Computed values

| Compound | Space group | Case | Method | Remark | Result | experimental value |
|---|---|---|---|---|---|---|
| Cs2AuAs | Cmcm | -1.5% biaxial strain in the (001) plane | HSE06 hybrid DFT | - | calculated minimum direct band gap 1.627 eV | - |
| Cd3Hg3Se5Te | P3m1 | - | r2SCAN+SOC | doubtful: it includes the strain energy of another functional's geometry | heat of formation -0.49 eV atom⁻¹ | - |
| K2CdSnS4 | C2 | +1.6% uniaxial strain along [010] | r2SCAN meta-GGA | - | low-frequency dielectric constant 8.6 | - |
| Bi1 Na1 Se2 | R-3m | - | MACE-MPA-0 (machine-learned potential) | - | volume per atom 27.7 Å³ per atom | - |
| InSbTe3 | Cmc21 | - | HISS | - | calculated VBM–CBM gap 0.48 eV | - |
| Cd2HgSSe2 | P3m1 | - | r2SCAN+SOC | - | conduction-band effective mass 0.05 mₑ | - |
| Ni1 Sc1 Y1 Zn1 | F-43m | - | SevenNet-l3i5 (machine-learned potential) | without LO-TO splitting | ω_max(Γ) 200 cm-1 | - |
| ordered GaP0.6As0.4 | Cm | under 1 GPa pressure | r2SCAN meta-GGA | - | frequency of the lowest Γ-point optical mode (negative values denote imaginary frequencies) 76.63 cm-1 | - |
| Ca3NP | P63/mmc | - | DFT-LDA | - | heat of formation -1.11 eV atom⁻¹ | - |
| zinc orthosilicate phase III | - | - | HSE06 hybrid DFT | - | lattice parameter a 10.35 Å; b 6.682 Å; lattice parameter c 5.099 Å; mass density 4.200 g/cm^3; average nearest-neighbour interatomic distance 1.725 Å; d_min(O–first shell) 1.627 Å | a = 10.29, b = 6.671, c = 5.069 Å (synchrotron powder XRD, on the paper's own axes); Zn2SiO4 (willemite, R-3): density 3.9 g/cm³ |
| CoSnF6 | R-3 | - | HSE06 hybrid DFT | - | frequency of the lowest Γ-point optical mode (negative values denote imaginary frequencies) 86.07 cm-1 | - |
| Ga2O3 | R-3 | at 6 GPa | DFT (PBEsol) | - | volume per atom 9.8 Å³ per atom | Ga2O3 (C2/m) at ambient pressure: volume 10.44 Å³/atom (273 K, diffraction) |
| As1 O4 Sb1 | I4_1md | - | DFT (PBEsol) | - | heat of formation -1.20 eV atom⁻¹ | - |
| Ba1 O6 S1 Se1 | R3 | - | DSH | - | calculated VBM–CBM gap 7.22 eV | - |
| Nb2Pd | Fmmm | -0.5% biaxial strain in the (100) plane | HSE06 hybrid DFT | - | volume per atom 16.6 Å³ per atom | - |
| La1 Ru2 Sc1 Sn2 | P4mm | - | DFT-LDA | - | heat of formation -0.52 eV atom⁻¹ | - |